First-principles data

- SrSnS3 (strontium tin sulfide) in #148: HSE06 hybrid DFT V/N 25.8 Å³ per atom
- intermetallic TiCoSn in #194: DFT (PBEsol) V/N 15.1 Å³ per atom; vs expt.: TiCoSn (F-43m): volume 18.08 Å³/atom (diffraction)
- hcp In: r2SCAN meta-GGA V/N 26.1 Å³ per atom; vs expt.: In (I4/mmm): volume 26.02 Å³/atom (diffraction)
- Co2NiRu5Ge2Si6 in #1: DFT (PBEsol) V/N 12.5 Å³ per atom
- intermetallic HfZr2Fe in #36: r2SCAN meta-GGA V/N 19.6 Å³ per atom
- GeSiO4 in #47: SevenNet-0 (machine-learned potential) V/N 8.9 Å³ per atom
- TiCrAs in P-62m: r2SCAN meta-GGA V/N 13.9 Å³ per atom
- NaTaN2 (sodium tantalum nitride) in #122: PET-OMAD-S (machine-learned potential) V/N 15.6 Å³ per atom
- CaSb in P63/mmc: MACE-MPA-0 (machine-learned potential) V/N 33.1 Å³ per atom
- TaNb2Si5Ge in #1: r2SCAN meta-GGA V/N 14.8 Å³ per atom
- TiMnTe8 (titanium manganese telluride) in #89: HSE06 hybrid DFT (remark: doubtful: it relaxed to a cell whose proportions differ from the given one's by over 8%) V/N 30.6 Å³ per atom
- LaRh2CoGa4 in R-3m: r2SCAN meta-GGA V/N 16.8 Å³ per atom